When KNa$_2$SbO$_4$ (I$\bar{4}$2m, no. 121) is calculated with r²SCAN, the conduction-band effective mass is 0.48 m0.

We ran r²SCAN on HfNi$_5$ (Cmmm, no. 65) (biaxial ε$_∥$ = -3%, (100) plane) and found that its a-axis lattice constant is 3.776 angstrom, its cell length b is 10.39 angstrom, its length of lattice vector c is 3.544 angstrom, its density is 11.28 g cm⁻³, its mean NN distance is 2.429 angstrom and its shortest Hf nearest-neighbour distance is 2.545 angstrom.

We ran PET-OMat-S (machine-learned potential) on Nb2RuCu (P4/mmm) and found that its stiffness matrix element C44 is 100.3 GPa, its ν$_H$ is 0.354, its polycrystalline longitudinal sound velocity is 5.422 km/s, its polycrystalline transverse sound velocity is 2.578 km/s and its Debye temperature (elastic) is 346.3 K.

When La2Ir3Ga (R-3m) is calculated with HSE06, the theoretical band gap E$_g$ is 0.00 eV.

When Zn$_4$InGaO$_7$ (P6$_3$/mmc, no. 194) (biaxial ε$_∥$ = -1.2%, (0001) plane) is calculated with HSE06, the theoretical band gap E$_g$ is 2.79 eV. Measurements on Zn4InGaO7 (amorphous) find an optical gap of 2.85 eV (298 K, nominal target composition, film Zn content differs, Tauc plot).

When Sn$_2$Si$_7$C (R3m, no. 160) (biaxial ε$_∥$ = +0.75%, (0001) plane) is calculated with LDA, the DOS within ~0.2 eV of E$_F$ is 0.110 states/eV per atom, the strain energy is 1.268 meV/atom and the direction-averaged in-plane stress σ$_{ip}$ (positive for tension) is 1.414 GPa.

When VTaNbC$_3$ (P$\bar{3}$m1, no. 164) is calculated with HSE06, the volume is 10.3 Å^3/atom.

We ran DD-r²SCANH on Sc2Te3 (P21/m) and found that its theoretical band gap E$_g$ is 1.03 eV.

When IrRh$_2$Al$_3$ (P4/mmm, no. 123) is calculated with r²SCAN, the lowest optical-branch frequency at the BZ center (negative for an imaginary mode) is 104.6 cm^-1.

When ScInN$_2$ (R$\bar{3}$m, no. 166) (P = 2 GPa) is calculated with PBEsol (remark: without LO-TO splitting), the highest-frequency Γ mode without LO–TO splitting is 590 cm^-1.

When Cs$_3$K$_2$AgSb$_2$ (R$\bar{3}$m, no. 166) (biaxial ε$_∥$ = -3%, (0001) plane) is calculated with TPSSh, the theoretical band gap E$_g$ is 1.74 eV.

We ran WC on CsOsF$_6$ (R$\bar{3}$m, no. 166) and found that its largest local spin magnetic moment μ$_{spin}$ is 1.955 Bohr magnetons.

We ran r²SCAN on Al$_4$CO$_4$ (Cmc2$_1$, no. 36) (uniaxial [010] strain of +2%, laterally clamped) and found that its mean NN distance is 1.808 angstrom, its shortest C nearest-neighbour distance is 1.906 angstrom and its longest C bond length in the first coordination shell is 1.968 angstrom.

When Ca$_2$ZnY (P4mm, no. 99) is calculated with PET-OMAD-S (machine-learned potential), the lowest optical-branch frequency at the BZ center (negative for an imaginary mode) is 91.10 cm^-1.

When B3PAsSb (P3m1) is calculated with PBEsol, the volume is 14.3 Å^3/atom.

When AuGaSe$_2$ (P4$_2$/m, no. 84) (biaxial ε$_∥$ = +2%, (110) plane) is calculated with HSE06, the theoretical band gap E$_g$ is 3.28 eV.

When wurtzite-stannite Cu$_2$ZnSiS$_4$ (biaxial ε$_∥$ = +1.5%, (001) plane) is calculated with PBEsol (remark: doubtful), the relative permittivity ε$_r$ (electronic contribution, averaged over directions) is 7.685 and the zero-frequency electronic refractive index (directional average) is 2.772.

When LiCu2Ge (Fm-3m) is calculated with PBEsol, the volume is 12.3 Å^3/atom. In the lab, it shows a volume of 12.78 Å³/atom (diffraction).

When RuPdAs (F$\bar{4}$3m, no. 216) is calculated with SOGGA, the DOS within ~0.2 eV of E$_F$ is 0.443 states/eV per atom, the mean Fermi velocity ⟨v$_F$⟩ is 6.451 10⁵ m/s, the G$_{Hill}$ is 79.89 GPa, the modulus of elasticity (Hill average) is 212.8 GPa, the stiffness matrix element C11 is 361.3 GPa and the stiffness matrix element C12 is 136.1 GPa.

When MgHfPtZn (F-43m) is calculated with TM, the heat of formation is -0.58 eV/atom.

We ran optB88-vdW on MnNi (P4/mmm, no. 123) (keeping the MnCu lattice) and found that its DOS within ~0.4 eV of E$_F$ is 1.135 states/eV per atom and its largest local spin magnetic moment μ$_{spin}$ is 3.285 Bohr magnetons.

When NaLiPd3O4 (Imm2) is calculated with LDA (remark: doubtful), the conduction-band effective mass is 1.64 m0.

When GeSi3 (P2/m) is calculated with r²SCAN, the density is 3.142 g cm⁻³, the mean NN distance is 2.361 angstrom, the a-axis lattice constant is 6.396 angstrom, the cell length b is 3.873 angstrom, the length of lattice vector c is 6.693 angstrom and the cell angle beta (conventional cell) is 90.00 degrees.

When Sr2SH2 (I4/mmm) is calculated with HSE06, the theoretical band gap E$_g$ is 3.62 eV.